Calculated properties

compound  space group  case  functional  remark  result  measured
fluorite-type AuIn2  -  -  rev-vdW-DF2  doubtful: the k-mesh, or the interpolation on it, may be too coarse  density of states within about 0.2 eV of the Fermi level 0.344 states/eV per atom; mean Fermi velocity 11.54 10⁵ m/s  -
TaAg8  No. 139  at a pressure of 6 GPa  GFN1-xTB (tight binding)  -  volume 17.6 Å³ per atom  -
ordered Ti0.5Zr0.5N  No. 187  -  PBEsol+SOC  doubtful: it includes the strain energy of another functional's geometry  formation energy -1.79 eV per atom  -
HfTaV2Ge2  No. 99  -  PET-OMAD-S (machine-learned potential)  -  lowest optical phonon at the zone centre (negative if imaginary) 86.27 cm⁻¹  -
ordered Ge1.5Si1.5C2  No. 44  strained +1.5% in shear between [010] and [100]  r2SCAN  -  reflectance at 589 nm 18.73 %; refractive index at 589 nm 2.463; extinction coefficient at 589 nm 0.362; refractive index at 193 nm 2.900; extinction coefficient at 193 nm 2.648  -
C6H3F3  No. 15  at a pressure of 4.5 GPa  HSE12  -  calculated smallest direct gap 5.699 eV  -
Ta4TiV3Fe4  No. 10  -  r2SCAN  -  formation energy -0.05 eV per atom  -
Cu6SnO8  Fm-3m  -  r2SCAN+D3(BJ)  -  formation energy -0.91 eV per atom  -
BeMg2SeTe2  No. 44  -  AK13  -  calculated band gap 3.22 eV  -
NaAlS2  No. 164  -  PBEsol  -  formation energy -1.23 eV per atom  -
MnOsSe2  No. 115  -  LDA  -  volume 18.9 Å³ per atom  -
Ga4N3P  Cm  -  r2SCAN  -  volume 13.4 Å³ per atom  -
C34H16  No. 14  -  PBEsol+D3(BJ)  -  hole mass (harmonic mean over directions) 3.126 m_e  -
Ba2YFe3O8  P4/mmm  -2.25% biaxial strain in the (100) plane, other dimensions held  r2SCAN  -  density of states within about 0.4 eV of the Fermi level 0.206 states/eV per atom; spin polarisation near the Fermi level -41.29 %; largest spin moment on one atom 3.999 μB; energy relative to the unstrained cell 12.82 meV/atom; mean in-plane stress, positive in tension -6.987 GPa  unstrained Ba2YFe3O8 (P4/mmm): ordered moment 3.49 μB (for Fe, 295 K, neutron powder diffraction)
YScCu2O2Se2  No. 99  -  HSE06  -  calculated band gap 2.24 eV  -
HgGeSe  No. 156  -  r2SCAN+rVV10  -  formation energy -0.08 eV per atom  -
C8H4N2S2  No. 14  -  HSE06+D3  doubtful  electron effective mass 3.72 electron masses  -
NiAuPd3Al  No. 187  -  PET-OMat-S (machine-learned potential)  -  lowest optical phonon at the zone centre (negative if imaginary) -66.84 cm⁻¹  -
Ni3AuSn2Sb  Cm  +3% biaxial strain in the (001) plane, other dimensions held  HSE06  -  calculated band gap 0.00 eV  -
ordered ZrSe1.2Te0.8  No. 164  -  LDA  -  density of states within about 0.4 eV of the Fermi level 0.284 states/eV per atom  -
TiWNi2Si2  No. 11  -  PBEsol  -  formation energy -0.68 eV per atom  -
BaNi2Ga  P63/mmc  -  PBEsol  -  formation energy -0.32 eV per atom  -
Pb2CdSnTe4  P4/mmm  P4mm order with 57% unlike pairs  PBEsol  doubtful  density of states within about 0.4 eV of the Fermi level 0.180 states/eV per atom  -
MnFe2Si3  No. 65  -  PBEsol  -  lowest optical phonon at the zone centre (negative if imaginary) 198.9 cm⁻¹  -